First-principles data

copper indium selenide in R-3m, +1.5% equibiaxial strain in (0001)
functional: r2SCAN meta-GGA
a: 3.928 Å
c-axis lattice parameter: 18.50 Å
ρ: 6.779 g/cc
mean NN distance: 2.709 Å
shortest In nearest-neighbour distance: 2.813 Å
maximum first-shell In–neighbour separation r_max: 2.813 Å
experiment: unstrained CuInSe2 (chalcopyrite, I-42d): density 5.77 g/cm³

Nb5Ni2 in I4/mmm, under 8 GPa
functional: r2SCAN meta-GGA
a: 3.183 Å
c-axis lattice parameter: 21.16 Å
ρ: 9.017 g/cc
mean NN distance: 2.664 Å
shortest Ni nearest-neighbour distance: 2.574 Å
maximum first-shell Ni–neighbour separation r_max: 2.600 Å

NiAg5In4 in C2/m, +1.2% equibiaxial strain in (001)
functional: r2SCAN meta-GGA
a: 18.17 Å
b-axis length: 4.200 Å
c-axis lattice parameter: 5.517 Å
ρ: 8.455 g/cc
mean NN distance: 2.692 Å
shortest Ni nearest-neighbour distance: 2.595 Å

PrVOSe2 in C2/m, -1% equibiaxial strain in (001)
functional: DFT (PBEsol)
a: 11.24 Å
b-axis length: 3.763 Å
c-axis lattice parameter: 8.287 Å
ρ: 6.929 g/cc
mean NN distance: 2.303 Å
shortest V nearest-neighbour distance: 1.952 Å

Sr6Pt2Au in P-31m, +2.4% biaxial strain in the (0001) plane
functional: r2SCAN meta-GGA
a: 7.710 Å
c-axis lattice parameter: 6.993 Å
ρ: 5.133 g/cc
mean NN distance: 3.054 Å
shortest Sr nearest-neighbour distance: 3.035 Å
maximum first-shell Sr–neighbour separation r_max: 3.206 Å

BaMg2AgSi in I4mm
functional: r2SCAN meta-GGA
a: 4.577 Å
c-axis lattice parameter: 12.00 Å
ρ: 4.252 g/cc
mean NN distance: 2.871 Å
shortest Mg nearest-neighbour distance: 2.763 Å
maximum first-shell Mg–neighbour separation r_max: 2.901 Å

Ba8Sn3GeP8 in P1
functional: DFT (PBEsol)
a: 7.597 Å
b-axis length: 8.651 Å
c-axis lattice parameter: 9.540 Å
ρ: 4.871 g/cc
mean NN distance: 2.732 Å

GaAl4BP6 in Cm, uniaxially strained by +2% along [010]
functional: r2SCAN meta-GGA
a: 19.48 Å
b-axis length: 3.812 Å
c-axis lattice parameter: 6.172 Å
ρ: 2.712 g/cc
mean NN distance: 2.243 Å
shortest P nearest-neighbour distance: 1.989 Å

Zr2Si in I4/mcm, +1.2% uniaxial strain along [110]
functional: r2SCAN meta-GGA
a: 6.663 Å
c-axis lattice parameter: 5.278 Å
ρ: 5.968 g/cc
mean NN distance: 2.771 Å
shortest Zr nearest-neighbour distance: 2.826 Å
maximum first-shell Zr–neighbour separation r_max: 3.577 Å
experiment: unstrained Zr2Si (C16, I4/mcm): a = 6.609, c = 5.298 Å; unstrained Zr2Si (I4/mcm): density 5.99 g/cm³

ScCu3O6 in Cmmm, uniaxially strained by -1% along [010]
functional: r2SCAN meta-GGA
a: 6.743 Å
b-axis length: 9.482 Å
c-axis lattice parameter: 3.181 Å
ρ: 5.414 g/cc
mean NN distance: 1.892 Å
shortest Cu nearest-neighbour distance: 1.813 Å

C8H8N18O8 in P-1, +2% equibiaxial strain in (001)
functional: HSE06+D3
a: 7.756 Å
b-axis length: 8.123 Å
c-axis lattice parameter: 7.786 Å
ρ: 1.808 g/cc
mean NN distance: 1.191 Å
shortest O nearest-neighbour distance: 1.218 Å
experiment: C8H8N18O8 (P-1): a = 7.539, b = 7.872, c = 7.974 Å (single crystal, 85 K, single-crystal X-ray diffraction, on the paper's own axes)

Ni3Co in P6_3/mmc, +1.2% equibiaxial strain in (0001)
functional: DFT (PBEsol)
a: 4.956 Å
c-axis lattice parameter: 3.971 Å
ρ: 9.240 g/cc
mean NN distance: 2.444 Å
shortest Ni nearest-neighbour distance: 2.444 Å
maximum first-shell Ni–neighbour separation r_max: 2.489 Å